Calculated properties

At the PBEsol level, MgGeN2 (R-3m, No. 166) (-0.8% uniaxial strain along [0001]) shows a lattice parameter a of 2.967 Å, a unit-cell parameter c of 14.80 Å, a ρ_calc of 5.513 g/cm³, a mean nearest-neighbour distance of 2.076 Å, a minimum first-shell distance around N of 2.038 Å and a maximum first-shell bond length around nitrogen of 2.189 Å. In experiments on unstrained MgGeN2 (Pna21), the density is 4.41 g/cm³ (X-ray density, X-ray powder diffraction).
At the GW (G₀W₀@PBE) level, B1 MgO (+3% shear strain between [110] and [001]) shows a calculated direct gap E_g,dir of 7.036 eV. Experiment gives unstrained MgO (Fm-3m) a band gap of 7.8 eV (direct).
At the PBEsol level, the Co-Pt-Ni-Al compound CoPtNiAl3 (P4mm, No. 99) shows an ab-plane ρ × λ of 11.88 10⁻¹⁶ Ω m², a ρλ along the c-axis of 12.64 10⁻¹⁶ Ω m², a ν_VRH of 0.326, an isotropic aggregate V_P of 5.758 km s⁻¹, a speed of sound (shear waves, polycrystal) of 2.928 km s⁻¹ and a Debye temperature derived from elastic moduli of 421.8 K.
According to PBEsol, delafossite AlCuO2 (R-3m, No. 166) has a lattice parameter a of 2.851 Å, a unit-cell parameter c of 16.93 Å, a ρ_calc of 5.124 g/cm³, a mean nearest-neighbour distance of 1.869 Å, a minimum first-shell distance around Al of 1.908 Å and a maximum first-shell bond length around aluminum of 1.908 Å. Experimentally, it has a = 2.858, c = 16.929 Å (powder X-ray diffraction) and a density of 5.104 g/cm³ (rhombohedral, X-ray).
According to PW91+SOC, the lithium arsenide Li3As (Fm-3m, No. 225) has a calculated direct gap E_g,dir of 2.430 eV.
At the PBEsol level, cubic InP (F-43m, No. 216) (-2.25% uniaxial strain along [001], other dimensions held) shows a CBM effective mass of 0.05 mₑ. When unstrained InP (zincblende, F-43m) is measured, the electron mass is 0.077 m_e (300 K).
According to AM05, the yttrium selenide YSe (Fm-3m, No. 225) (on the lattice of YS) (remark: without LO-TO splitting) has a top zone-centre optical mode of 268 cm^-1.
According to MACE-MPA-0 (machine-learned potential), the tantalum molybdenum nitride TaMo2N3 (P-62m, No. 189) has a modulus of rigidity (Hill average) of 170.3 GPa, a polycrystalline Young's modulus (Hill) of 448.1 GPa, a stiffness matrix element C11 of 607.8 GPa, a stiffness matrix element C12 of 289.5 GPa, a stiffness matrix element C13 of 258.0 GPa and a stiffness matrix element C33 of 843.1 GPa.
At the PET-MAD-S 1.6+D3(BJ) (machine-learned potential) level, the barium mercury oxide BaHgO2 (R-3m, No. 166) (-1.5% biaxial strain in the (0001) plane) shows a volume per atom of 23.1 Å³/atom. As measured, unstrained BaHgO2 (P6322) has a volume of 20.59 Å³/atom (diffraction).
At the PBEsol level, wurtzite BN shows a Debye temperature derived from elastic moduli of 1908 K. Measurements on it find a Debye temperature of 1400 K (wurtzite, 300 K).
According to PBEsol, C (Fd-3m) (+1% biaxial strain in the (001) plane) has a lowest Γ-point phonon frequency excluding acoustic modes (imaginary reported as negative) of 1281 cm^-1, an average electronic part of the relative permittivity of 5.902, an average κ_L at 300 K of 2172 W/(m·K), a κ_L perpendicular to c at 300 K of 2168 W/(m·K), a lattice thermal conductivity κ_L along c at 300 K of 2181 W/(m·K) and a mean phonon thermal conductivity κ_ph at 300 K, excluding phonon-isotope scattering of 3033 W/(m·K). In experiments on unstrained C (Fd-3m), the thermal conductivity is 2200 W/(m K) (300 K). In experiments on unstrained C (diamond, Fd-3m), the electronic permittivity is 5.7, the thermal conductivity is 2000 W/(m K) (293 K) and the thermal conductivity is 2000 W/(m K).
At the r2SCAN level, the In-Al compound InAl (Fd-3m, No. 227) shows a volume per atom of 21.7 Å³/atom.
According to PBEsol, ZnSiN2 (P3m1, No. 156) (-2% biaxial strain in the (0001) plane) has an isotropic aggregate V_P of 8.257 km s⁻¹, a speed of sound (shear waves, polycrystal) of 4.451 km s⁻¹ and a Debye temperature derived from elastic moduli of 684.4 K.
According to PET-OMAD-S (machine-learned potential), hcp Sc has a volume per atom of 23.6 Å³/atom. Experiment gives it a volume of 25.00 Å³/atom (diffraction).
According to PBEsol, the hafnium tantalum carbide HfTa3C4 (P4/mmm, No. 123) (on the lattice of HfZr3C4) has a mean nearest-neighbour distance of 2.300 Å and an average distance from the Ta site to its 6 nearest neighbors of 2.322 Å.
According to PBEsol, the magnesium zinc oxide MgZnO2 (P3m1, No. 156) (+1.5% uniaxial strain along [0001]) has a strain energy of 0.890 meV per atom and a uniaxial stress (tension positive) of 1.792 GPa.
According to PBEsol, rock-salt HfC (Fm-3m) has a lattice parameter a of 4.609 Å, a ρ_calc of 12.92 g/cm³ and a mean nearest-neighbour distance of 2.305 Å. As measured, it has a = 4.638 Å (fcc) and a density of 12.6 g/cm³ (298 K).
According to RPBE+SOC, the Zr-Ru compound ZrRu3 (Pm-3m, No. 221) has a density of states within about 0.2 eV of the Fermi energy of 1.073 states/eV per atom and a Fermi velocity averaged over the Fermi surface of 4.693 10⁵ m/s.
According to PBEsol, zinc-blende ZnS (F-43m, No. 216) (at 10 GPa) (remark: without LO-TO splitting) has a top zone-centre optical mode of 329 cm^-1. As measured, ZnS (F-43m) at ambient pressure has a highest zone-centre phonon of 276.9 cm⁻¹ (inelastic neutron scattering at room temperature).
At the PBE level, hexagonal diamond Si (P63/mmc) (+1.5% biaxial strain in the (10-10) plane) shows a calculated direct gap E_g,dir of 0.918 eV. Experimentally, unstrained Si (diamond, Fd-3m) has a smallest direct gap of 3.3 eV (300 K).
At the PET-OMat-S (machine-learned potential) level, L12 Rh3Ti shows a volume per atom of 14.2 Å³/atom. Measurements on it find a volume of 13.96 Å³/atom (diffraction).
At the PBEsol level, the Ag-Cu-Ti compound Ag2CuTi (P3m1, No. 156) shows a Debye temperature derived from elastic moduli of 254.1 K.
At the PET-OMAD-S (machine-learned potential) level, the mercury sulfide HgS (P6_3mc, No. 186) shows a modulus of rigidity (Hill average) of 13.38 GPa, a polycrystalline Young's modulus (Hill) of 37.31 GPa, a stiffness matrix element C11 of 77.68 GPa, a stiffness matrix element C12 of 53.83 GPa, a stiffness matrix element C13 of 43.88 GPa and a stiffness matrix element C33 of 90.04 GPa.
According to PBEsol+D3, wurtzite ZnO (P63mc) (+2% uniaxial strain along [0001]) has a volume per atom of 11.7 Å³/atom. In the lab, unstrained ZnO (P63mc) shows a volume of 11.90 Å³/atom (293 K, diffraction).